cubic Mg-Pt compound MgPt3 (Pm-3m) by EAM (force field) → volume 16 Å³/atom; vs lab value: MgPt3 (P4/mmm): volume 14.00 Å³/atom (diffraction)
orthorhombic SnIn2TeO8 (Cmmm) by DFT (r2SCAN) → volume 12 Å³/atom
Ga6P2As3Sb (Pmm2) by AM05 → volume 23 Å³/atom
rhombohedral Al2Ga2BAs5 (R3m) by DFT (PBEsol) → volume 21 Å³/atom
tetragonal CoPd2CuO (cobalt palladium copper oxide) (P4/mmm) by SevenNet-0 (machine-learned potential) → volume 12 Å³/atom
hexagonal In2TeSe (P6_3mc) by vdW-DF2 → volume 38 Å³/atom
monoclinic Al6In3BC2 (C2/m) by SevenNet-l3i5 (machine-learned potential) → volume 18 Å³/atom
Mn3Fe6Si2Ge (Immm) by HSEsol (remark: doubtful: the cell isn't fully relaxed) → volume 13 Å³/atom
hexagonal BaCu2Si (barium copper silicide) (P6_3/mmc) by r²SCAN+SOC → volume 21 Å³/atom
rhombohedral Ge4S2SeTe (R3m) by DFT (PBEsol) → volume 22 Å³/atom
monoclinic Sr3Ca3HfO8 (strontium calcium hafnium oxide) (C2/m) by MACE-MPA-0 (machine-learned potential) → volume 16 Å³/atom
tetragonal Ag4Ca2Ba2TeS3F4 (I4mm) by SevenNet-l3i5 (machine-learned potential) → volume 21 Å³/atom